Calculations on Ba2LaNbO6 (R-3) (+0.8% biaxial strain in the (0001) plane) with DFT (r2SCAN) yield an average volume per atom of 16.3 Å^3/atom. As measured, unstrained Ba2LaNbO6 (C2/m) has a volume of 16.10 Å³/atom (diffraction).